Ba2Si3O8 (P21) by r2SCAN meta-GGA -> static dielectric constant ε_0 8.3 [expt.: Ba2Si3O8 (P21/c): static permittivity = 8.2 (polycrystal, 98.6% dense, Hakki-Coleman resonator)]
delafossite CuScO₂ (R3̄m) by r2SCAN meta-GGA -> static dielectric constant ε_0 12.5